Computed values

DFT-PBEsol run on ordered LiIn0.5Ga0.5SeTe in P1, No. 1 finished: electron effective mass = 0.14 m_0
DFT (r2SCAN) run on ZrCo2Al in P4/mmm, No. 123, P4/mmm order with 33% unlike pairs finished: volume = 14 Å3/atom
DFT (r2SCAN) run on Fe9Al2Pt in P-3m1, No. 164 finished: elastic constant C44 = 15.25 GPa, largest on-site spin moment = 2.885 μ_B
PBEsol+DMFT run on Co2AgNi5 in P2, No. 3, +1.5% biaxial strain in the (001) plane finished: maximum long-time d-shell magnetic moment in the paramagnetic phase = 1.423 μ_B, largest unscreened (instantaneous) d-shell local moment = 1.801 μ_B, mass enhancement m*/m = 3.306
RPA@r2SCAN run on AuCu3 in Pmm2, No. 25 (remark: doubtful: it includes the strain energy of another functional's geometry) finished: formation energy per atom = 0.0 eV per atom [observed: AuCu3 (Pm-3m): formation enthalpy = -28.45 kJ/mol (quoted from Orr)]
SevenNet-l3i5 (machine-learned potential) run on Fe6Ga2N in P4/mmm, No. 123 finished: Hill shear modulus = 56.68 GPa, Hill-averaged Young's modulus = 155.1 GPa, elastic constant C11 = 315.9 GPa, elastic constant C12 = 141.0 GPa, elastic constant C13 = 169.0 GPa, elastic constant C33 = 206.5 GPa
PBEsol+SOC run on tetragonal YC2, +1% uniaxial strain along [110] finished: volume = 14 Å3/atom [observed: unstrained YC2 (I4/mmm): volume = 13.95 Å³/atom (diffraction)]
DFT-PBEsol run on ScAuSn5 in P4/mmm, No. 123 (remark: without LO-TO splitting) finished: ω_max(Γ) = 169 cm-1
r2SCAN-L run on Pd3Ni3GeSi5 in P4mm, No. 99 finished: formation energy per atom = -0.3 eV per atom
DFT-PBEsol run on Ba2CoAu in R3m, No. 160 finished: formation energy per atom = -0.1 eV per atom
r2SCAN+D3(BJ) run on C20H10N4S2 in P-1, No. 2 finished: calculated direct band gap = 1.000 eV
hybrid DFT (HSE06) run on Ni5IrGe3 in Amm2 finished: calculated energy band gap = 0.0 eV
hybrid DFT (HSE06) run on PbRhF6 in R-3m, No. 166, on the lattice of BaRhF6 finished: net spin moment = 0.1 Bohr magnetons per atom
HSE06+D3(BJ) run on C4H12AuN2O6 in C2/c finished: formation energy per atom = -0.6 eV per atom
r2SCAN+rVV10 run on AgSnGaF6 in P3, -1.5% biaxial strain in the (0001) plane finished: calculated direct band gap = 4.184 eV
DFT-PBEsol run on ordered CeCoSn0.5Ge0.5H in P4mm, No. 99 finished: density ρ = 8.189 g/cm³, mean nearest-neighbour (NN) spacing = 2.381 Å, a-axis length = 4.075 Å, lattice parameter c = 7.221 Å, mean bond length between the Sn site and its 4 nearest neighbours = 2.521 Å
DFT-PBEsol run on ordered Hg0.5Zn0.5Se in Cm, No. 8, +1.5% uniaxial strain along [11-20] (remark: doubtful: it relaxed to a cell whose proportions differ from the given one's by over 8%) finished: volume = 26 Å3/atom
hybrid DFT (HSE06) run on ordered Hf0.5Ti0.5CoB3 in C2/m, No. 12, at 2.5 GPa finished: density of states within about 0.4 eV of the Fermi energy = 0.129 states/eV per atom
hybrid DFT (HSE06) run on KHSO3 in P-1 finished: calculated energy band gap = 6.4 eV
DFT-PBEsol run on Pd3Co7 in C2/m finished: volume = 12 Å3/atom
SevenNet-0 (machine-learned potential) run on MnRhNiAl in Pmmm, No. 47 (remark: doubtful: it relaxed to a cell whose proportions differ from the given one's by over 8%) finished: compression modulus = 154 GPa
DFT (r2SCAN) run on La3ScSb5 in P6_3/mcm, No. 193 (remark: doubtful: the k-mesh, or the interpolation on it, may be too coarse) finished: density of states within about 0.4 eV of the Fermi energy = 0.330 states/eV per atom
MS-B86bl run on Sn5SiGe6 in P3m1, No. 156 finished: density of states within about 0.4 eV of the Fermi energy = 0.067 states/eV per atom
hybrid DFT (HSE06) run on La6GdSe8 in Fm-3m, -3.6% biaxial strain in the (001) plane, other dimensions held finished: density of states within about 0.4 eV of the Fermi energy = 0.374 states/eV per atom, DOS spin polarization near EF = 8.24 %, largest on-site spin moment = 7.131 μ_B, strain energy = 45.95 meV atom⁻¹, direction-averaged in-plane stress σip (positive for tension) = -7.740 GPa